Within PBEsol, zinc metastannate (ZnSnO3) [C2] is found to have a mean electron effective mass of 0.22 electron masses. Within r2SCAN+SOC, the (101) surface of Sc3Pt2In [P4/mmm] (12.6 Å film) is found to have a density of states within about 0.2 eV of the Fermi level of 0.546 states/eV per atom. An atomically thin sheet of Sb4S3Te3 [P2/m] (1 ML) was studied in rVV10 (remark: doubtful: the gap is so narrow that the bands may be crossed or inverted), where its calculated smallest direct gap equals 0.380 eV. Within r2SCAN-L, an atomically thin sheet of HfZrSnSe6 [R3] (2 layers thick) is found to have an ionization potential of 6.0 eV. Within HSEsol, Ni3Ag3Al2 [Pmm2] is found to have a calculated band gap of 0.0 eV. D022 VPt3 was studied in r2SCAN, where its density of states within about 0.4 eV of the Fermi level equals 0.837 states/eV per atom, its spin polarisation near the Fermi level equals 36.99 % and its largest spin moment on one atom equals 1.338 μB. When VPt3 (phase not stated) is measured, the ordered moment is 1 μB (for V, 1.7 K, atomically ordered). Within HSE06, a neutral Cr-on-Zn antisite in Zn2CrAl3O8 [R-3m] (28-atom cell) (remark: doubtful) is found to have a calculated widest gap near the Fermi level of 1.507 eV and a calculated gap between filled and empty levels of 1.507 eV. Within MVS, W substituting for Mo (next to 5 Ge and 4 Si) in TaMo3Si2Ge6 [Pm] (substitution level 1/6) is found to have a density of states within about 0.4 eV of the Fermi level of 0.198 states/eV per atom. Within r2SCAN+SOC, Bi substituting for Sn in Cu10Sn3 [P63/m] (substitution level 1/6) (remark: doubtful: it includes the strain energy of another functional's geometry) is found to have a substitution energy of 1.2 eV. Ga substituting for Mo in Ba2NbMoO6 [Fm-3m] (substitution level 1/4) was studied in SCAN+rVV10, where its density of states within about 0.4 eV of the Fermi level equals 0.083 states/eV per atom, its spin polarisation near the Fermi level equals 36.12 %, its net spin moment of the cell equals 8.842 μB and its largest spin moment on one atom equals 2.178 μB. La3Cu [P4/mmm] was studied in r2SCAN, where its formation energy equals 0.0 eV per atom. chalcopyrite CdSiAs2 [I-42d] was studied in LMBJ, where its calculated widest gap near the Fermi level equals 1.429 eV and its calculated gap between filled and empty levels equals 1.429 eV. In the lab, CdSiAs2 (I-42d) shows a band gap of 1.6 eV. Within r2SCAN+D3(BJ)-ATM, the (110) surface of Mg4Ag5Sn [P4/mmm] (9.6 Å film) is found to have a density of states within about 0.2 eV of the Fermi level of 0.315 states/eV per atom. A neutral Cd-on-Mg antisite defect (site 3 of 3) in Mg3CdZn2Te6 [Cm] (36-atom simulation cell) was studied in GW (G₀W₀@r2SCAN), where its calculated widest gap near the Fermi level equals 2.570 eV and its calculated gap between filled and empty levels equals 2.570 eV. Ta substituting for Hf in HfZr3Bi4 [Pmmn] (substitution level 1/4) was studied in HSE06, where its substitution energy equals 1.2 eV. Ti3PN [Cmcm] was studied in BEEF-vdW (remark: doubtful: it includes the strain energy of another functional's geometry), where its formation energy equals -1.4 eV per atom.